First-principles data

[DFT (r2SCAN)] tetragonal titanium hydride, +1.6% (001) biaxial strain: volume = 7 Å³/atom [lab value: unstrained TiH2 (I4/mmm): volume 7.25 Å³/atom (diffraction)]
[MACE-MPA-0 (machine-learned potential)] Mn3Co6Ga2Si (P-3m1): lowest optical phonon at the zone centre (negative if imaginary) = 97.52 cm⁻¹
[SCAN] Mg2SSe (R3m): theoretical smallest direct gap = 3.388 eV
[DFT (PBE)] HfMnO3 (R3c): lattice constant a = 5.384 Å, lattice constant c = 14.47 Å, density = 7.719 g/cm³, mean distance to the nearest neighbour = 2.064 Å, shortest distance from Hf to its first shell of neighbours = 2.055 Å, longest distance from Hf to its first shell of neighbours = 2.151 Å
[PET-OMAD-S+D3(BJ) (machine-learned potential)] Al4As5Ga (I-4): formation energy = -0.3 eV/atom
[DFT (PBEsol)] lithium digermanate (Li2Ge2O5) (Ccc2), using the Li2Si2O5 cell parameters: electron effective mass = 0.50 m_e
[DFT (PBEsol)] CaPbSe2 (R-3m): theoretical band gap = 1.3 eV
[PBE+D3(BJ)] MoSSe3Ta (P3m1): volume = 20 Å³/atom
[PET-OMAD-S (machine-learned potential)] Pb2SSe (P-1): volume = 27 Å³/atom
[DFT-LDA] w-boron nitride: formation energy = -1.6 eV/atom [lab value: formation enthalpy -262 kJ/mol (w-BN (wurtzitic), 298 K, derived from measured w-BN to h-BN transformation enthalpy, differential scanning calorimetry)]
[WC] Al4P3Sb (Cm), +1.2% shear deformation between [010] and [001] (remark: doubtful): electron effective mass = 0.32 m_e
[DFT (PBEsol)] chromium phosphide (CrP) (P-6m2): volume = 12 Å³/atom [lab value: CrP (Pnma): volume 12.47 Å³/atom (diffraction)]
[DFT (PBE)] MoTi (Pm-3m): density = 7.542 g/cm³, mean distance to the nearest neighbour = 2.740 Å, lattice constant a = 3.164 Å, shortest distance from Mo to another atom = 2.740 Å
[PET-MAD-S 1.6 (machine-learned potential)] GeO8Si2Sn (Pmmm), +2% (001) biaxial strain: volume = 10 Å³/atom
[DFT-LDA] NaLiI6O16 (P-4), +1.6% biaxial strain in the (100) plane (remark: doubtful: the cells may differ in a second way, such as a distortion that only some of them made, so their differences needn't come from the stated change): electron effective mass = 1.26 m_e
[DFT (PBE)] C2SiV (P3m1), using the TaSiC2 cell parameters: density of states within about 0.4 eV of the Fermi level = 0.567 states/eV per atom, spin polarisation near the Fermi level = 17.26 %, largest spin moment on one atom = 0.540 μB
[GFN1-xTB (tight binding)] Ag3AuI4 (P3m1), -1.5% biaxial strain in the (0001) plane (remark: doubtful: it relaxed to a cell whose proportions differ from the given one's by over 8%): volume = 33 Å³/atom
[DFT (PBE)] Ni2Si2Y (I4/mmm): volume = 15 Å³/atom [lab value: volume 14.97 Å³/atom (diffraction)]
[DFT (r2SCAN)] AlGa3N4 (Cmmm): lowest optical phonon at the zone centre (negative if imaginary) = 168.5 cm⁻¹
[EAM (force field)] AlFe2Mo (Fm-3m): lowest optical phonon at the zone centre (negative if imaginary) = 207.1 cm⁻¹
[DFT (r2SCAN)] o-triiron boride: density = 7.442 g/cm³, mean distance to the nearest neighbour = 2.102 Å, lattice constant a = 5.492 Å, lattice constant b = 6.701 Å, lattice constant c = 4.326 Å, mean distance from the Fe site to its 2 nearest neighbours = 2.119 Å [lab value: a = 5.43, b = 6.66, c = 4.45 Å (polycrystal, X-ray and electron diffraction, on the paper's own axes); Fe3B (tetragonal, I-4): density 7.3 g/cm³ (theoretical density)]
[DFT (r2SCAN)] GeSi2Sn2 (R3m): volume = 26 Å³/atom
[DFT (PBEsol)] N2ScY (P3m1), -1% (0001) biaxial strain: strain normal to the (0001) plane = 0.488 %
[PBEsol+D3(BJ)] HgS (P63mc), +1.5% biaxial strain in the (0001) plane: energy relative to the unstrained cell = 3.167 meV/atom, mean in-plane stress, positive in tension = 1.416 GPa